Ba6Cu11F34 (P-1): theory against experiment

Volume
- calculated, r2SCAN+U: 13.51 Å³/atom
- calculated, r²SCAN: 13.55 Å³/atom
- measured: 13.69 Å³/atom (diffraction)